Calculated properties

PtPd3Ni2Si3 (#38) (-1% strain applied along the [001] axis) was studied in PET-OMAD-S (machine-learned potential), where its V/N equals 13.0 Å^3/atom. Within DFT-LDA, lead zirconate (PbZrO3) (#38) ((010) in-plane biaxial strain of -0.8%) is found to have a calculated direct gap Eg,dir of 2.752 eV. half-Heusler MnPdSb was studied in DFT (PBEsol) (remark: without LO-TO splitting), where its top zone-centre optical mode equals 194 cm^-1. Fe2P (P-62m) was studied in WC, where its DOS near EF (about ±0.2 eV) equals 1.110 states/eV per atom, its spin polarization ratio near the Fermi energy equals -39.41 % and its highest spin moment of any atom equals 2.027 μB. Experiment gives it an ordered moment of 2.2 μB (for Fe, the largest, at the site with five P neighbours, by neutron diffraction). Within DFT (PBE), IrCo3 (Pm-3m) (on the lattice of TaCo3) (remark: doubtful) is found to have a Fermi velocity averaged over the Fermi surface of 2.874 10⁵ m/s. ordered Sr0.5Ba0.5ZrO3 (#38) was studied in vdW-DF-cx (remark: doubtful), where its E_f equals -3.58 eV per atom. Within PW91, ScAlAs2 (#166) is found to have a DOS near EF (about ±0.2 eV) of 0.188 states/eV per atom and a Fermi velocity averaged over the Fermi surface of 4.673 10⁵ m/s. Within SevenNet-l3i5 (machine-learned potential), Cu2HgTiS4 (#121) is found to have an E_f of -0.58 eV per atom. Mg2TaSb3O12 (#35) was studied in DFT (PBEsol), where its transverse elastic wave velocity in the polycrystal equals 3.851 km s⁻¹ and its θD from elastic constants equals 567.3 K. Within DFT (PBE), W2O3Te3 (#35) (under 4 GPa pressure) (remark: doubtful) is found to have a DOS near EF (about ±0.2 eV) of 0.089 states/eV per atom. Within SCAN, MgCdZn2Si2O8 (C2) is found to have a calculated bandgap of 3.11 eV. Within PET-OMAD-S (machine-learned potential), BaSrPd4Sb4 (C2/m) is found to have a V/N of 23.7 Å^3/atom. Within r2SCAN meta-GGA, MoCrSi2 (#4) ((100) in-plane biaxial strain of -1.6%) is found to have a longest Cr bond length in the first coordination shell of 2.943 angstrom and a strain perpendicular to the (100) plane of 1.114 %. Within PBE+U, Mg2BiVO6 (Cmcm) is found to have a highest spin moment of any atom of 0.000 μB. Within DFT-LDA, ordered Sn0.25Ge0.75 (#156) (-2.4% strain applied along the [0001] axis) is found to have a V/N of 25.0 Å^3/atom. Within PBEsol+D3(BJ), ordered HgS0.6Te0.4 (#160) (remark: doubtful: it includes the strain energy of another functional's geometry) is found to have an E_f of -0.07 eV per atom. Within PET-OMat-S (machine-learned potential), ordered Si0.5Ge0.3Sn0.2 (#160) ((0001) in-plane biaxial strain of -0.75%) is found to have a V/N of 24.0 Å^3/atom. Within DFT (PBE), NaBiTe2 (R3m) (remark: doubtful: it includes the strain energy of another functional's geometry) is found to have an E_f of -0.38 eV per atom. Within r2SCAN+D3(BJ), CuAu-ordered Ga2AsSb (P-4m2) is found to have a modulus of rigidity (Hill average) of 40.08 GPa, a Young's modulus E in the Hill approximation of 99.54 GPa, an elastic modulus C11 of 121.1 GPa, an elastic modulus C12 of 23.17 GPa and an elastic modulus C13 of 44.53 GPa. LaRh3B (#221) was studied in WC, where its DOS near EF (about ±0.2 eV) equals 0.737 states/eV per atom. beta-WB (Cmcm) (-0.75% uniaxial strain along [001]) was studied in r2SCAN meta-GGA, where its unit-cell parameter a equals 3.169 angstrom, its length of lattice vector b equals 8.487 angstrom, its c-axis length equals 3.077 angstrom, its theoretical density equals 15.62 g/cm^3, its average nearest-neighbor distance ⟨dNN⟩ equals 2.087 angstrom and its shortest B–neighbor distance in the first coordination shell equals 1.855 angstrom. Experiment gives WB (oC8, Cmcm) a = 3.19 Å (on the paper's own axes). Experiment gives unstrained WB (β, Cmcm) a density of 16 g/cm³. Within DFT (PBE), AgAl (#59) (+2.4% (010) biaxial strain, out-of-plane dimension fixed) is found to have a DOS at EF of 0.260 states/eV per atom, a strain energy Es of 10.77 meV/atom and a ⟨σ∥⟩ (tension positive) of 3.998 GPa. Within DFT (PBEsol), Hf4C3N (R-3m) (-2.4% biaxial strain in the (11-20) plane) is found to have a unit-cell parameter a of 3.195 angstrom, a c-axis length of 30.92 angstrom, a theoretical density of 13.68 g/cm^3, an average nearest-neighbor distance ⟨dNN⟩ of 2.220 angstrom, a shortest C–neighbor distance in the first coordination shell of 2.205 angstrom and a longest C bond length in the first coordination shell of 2.313 angstrom. ordered Ga0.5Al0.5Sb (#115) was studied in DFT (PBEsol), where its θD from elastic constants equals 267.6 K.